Compound	Symmetry	System	observed	Theory	Remark	Result
ordered CuSn0.5Si0.5P2	I-4, no. 82	-	-	GGA-PBEsol	-	heat of formation -0.08 eV atom⁻¹
La4AsS7	P-4m2	-	-	GGA-PBEsol	-	elastic stiffness c33 146.1 GPa; elastic stiffness c44 42.57 GPa; νH 0.279; aggregate compressional wave velocity VP 5.212 km s⁻¹; polycrystalline transverse sound velocity 2.884 km s⁻¹; Debye temperature (elastic) 341.4 K
Cs2Ag2HfS4	C222, no. 21	-	-	PET-MAD-S 1.6 (machine-learned potential)	-	K0 25 GPa
MgIr2Se6	Cmmm, no. 65	-	-	r²SCAN	-	heat of formation -0.27 eV atom⁻¹
YPd2	Fd-3m, no. 227	-	-	GGA-PBEsol	doubtful: two programs disagree under PBEsol	average volume per atom 18.2 Å³/atom
AuIn2SnBi	P3m1	-	-	PET-OMat-S (machine-learned potential)	-	K0 40 GPa
CdCuO2	I-42d, no. 122	-	-	SevenNet-0 (machine-learned potential)	-	average volume per atom 14.2 Å³/atom
Fe6BSi2	P-62m, no. 189	-	-	HSE	-	heat of formation -0.15 eV atom⁻¹
Mg3Zn4Si2	P-62m, no. 189	-	-	HSE	-	average volume per atom 17.1 Å³/atom
V2Ir	I4/mmm	-	-	HSE	without LO-TO splitting	maximum zone-center phonon frequency (no LO-TO splitting) 387 cm-1
S	P3_221, no. 154	at 1 gigapascals	S (Fddd) at ambient pressure: volume 25.78 Å³/atom (diffraction)	HSE06+D3	-	average volume per atom 23.9 Å³/atom
cassiterite (SnO2)	-	(100)-plane biaxial strain: -1.5%	unstrained SnO2 (rutile, P42/mnm): band gap 3.5 eV	r2SCAN+rVV10	-	computed Eg 2.00 eV
ordered InP0.5As0.5	Pm, no. 6	(001)-plane biaxial strain: +2.4%	-	r²SCAN	-	first-shell P bond distance (max.) 2.614 Å; strain perpendicular to the (001) plane -1.353 %
Sn3VSe3Te5	P3m1, no. 156	in the Mo3VSe3Te5 lattice	-	r2SCAN+rVV10	-	density of states within about 0.4 eV of the Fermi energy 0.553 states/eV per atom; electron spin polarization in an energy window around EF 1.71 %; max. atomic spin moment ms 1.093 μB
V4Mo3	R-3m, no. 166	-	-	MACE-MPA-0 (machine-learned potential)	-	heat of formation -0.12 eV atom⁻¹
TiWAl10	P312, no. 149	-	-	GGA-PBEsol	-	average volume per atom 15.5 Å³/atom